Simulation summary

| compound | symmetry | system | theory | V/N [Å^3/atom] | measured |
|---|---|---|---|---|---|
| PdNb3 | Cmmm, no. 65 | - | r2SCAN+rVV10 | 17.2 | - |
| ZnAu | P2_13, no. 198 | - | vdW-DF-cx | 15.5 | ZnAu (Pm-3m): volume = 15.58 Å³/atom (diffraction) |
| GaCu2Pd | P4/mmm, no. 123 | - | PBEsol | 12.8 | - |
| TiSiO4 | Cmmm, no. 65 | under 5 GPa | r2SCAN | 8.9 | - |
| Pt2Sc2MgLi | P-1, no. 2 | - | HISS+SOC | 17.7 | - |
| MoZr3N4 | Pmm2, no. 25 | - | vdW-DF-C09 | 11.3 | - |
| ScInO3 | Imma, no. 74 | - | optB88-vdW | 12.6 | - |
| fluorite-type Sn2Pt | Fm-3m, no. 225 | +2% (111) biaxial strain | optB86b-vdW | 23.4 | unstrained Sn2Pt (Fm-3m): volume = 22.25 Å³/atom (diffraction) |
| Cd3ZnS2Te2 | Fmm2, no. 42 | - | LDA+U | 26.5 | - |
| GaIn5As2P2Sb2 | C2, no. 5 | - | HISS | 27.9 | - |
| B3 MgS | - | - | AFQMC | 22.5 | MgS (Fm-3m): volume = 17.61 Å³/atom (diffraction) |
| Ca2LaTaO6 | R-3 | - | SevenNet-0 (machine-learned potential) | 14.7 | - |
| TaAlCa2O6 | Fm-3m, no. 225 | - | Hartree-Fock | 11.4 | - |
| Mn2SrBa2O8 | R-3m, no. 166 | - | MACE-MPA-0 (machine-learned potential) | 15.6 | - |
| ZrSiC2 | P6_3mc, no. 186 | - | HSE06 | 13.2 | - |
| CuPS4 | P-1, no. 2 | - | r2SCAN+D4 | 24.3 | - |
| TaTi3N | Pm-3m, no. 221 | - | SevenNet-0 (machine-learned potential) | 14.5 | - |
| FePS | P2_1/c, no. 14 | - | r2SCAN+rVV10 | 12.9 | - |
| B5P2AsBi2 | C2, no. 5 | - | HSE06 | 14.9 | - |
| HgCdS2 | Cm | - | Stillinger-Weber (force field) | 25.0 | - |
| Nb5Mo | Cmmm | - | r2SCAN+SOC | 17.6 | - |
| Sn3Cd5Se8 | R-3m, no. 166 | +1.5% (0001) biaxial strain | PBEsol | 24.1 | - |
| CdPb4Te5 | I4/m, no. 87 | - | LDA | 31.0 | - |
| Ti3ZnN | P63/mmc | - | r2SCAN+D3(BJ)-ATM | 13.5 | - |